First-principles data

According to r2SCAN meta-GGA, orthorhombic Na₂TcN (space group Immm, #71) has an incompressibility of 40 GPa.
At the GGA-PBEsol level, tetragonal HfZrPd (space group P4/nmm, #129) shows an incompressibility of 133 GPa.
According to r2SCAN meta-GGA, tetragonal Ta₄FeSiB₂ (space group I4/mcm, #140) has an incompressibility of 253 GPa.
According to r2SCAN meta-GGA, trigonal RbScHf₂Se₆ (space group P3̄1m, #162) has an incompressibility of 24 GPa.
Measurements on ZnGa2Se4 (defect stannite, I-42m) find a bulk modulus of 47 GPa (powder, 300 K, high-pressure X-ray diffraction). According to r2SCAN+rVV10, defect chalcopyrite ZnGa₂Se₄ has an incompressibility of 48 GPa.
At the r2SCAN+U level, orthorhombic CaPbFeGaO₅ (space group P2₁2₁2₁, #19) shows an incompressibility of 108 GPa.
According to r2SCAN meta-GGA, monoclinic Nb₂Se (space group C2/m, #12) has an incompressibility of 126 GPa.
According to r2SCAN meta-GGA, Ba8ScHf3Ta4O24 (space group P3m1) has an incompressibility of 150 GPa.
According to r2SCAN meta-GGA, cubic ZnMo₂O₇ (space group Pa3̄, #205) has an incompressibility of 29 GPa.
According to r2SCAN meta-GGA, HfSi (space group Cmcm) has an incompressibility of 161 GPa.
According to r2SCAN+U, La10Mg5Ga2Ge3O29 (space group P1) has an incompressibility of 153 GPa.
At the GGA-PBEsol level, orthorhombic Cu₉Al (space group Pbcm, #57) shows an incompressibility of 154 GPa.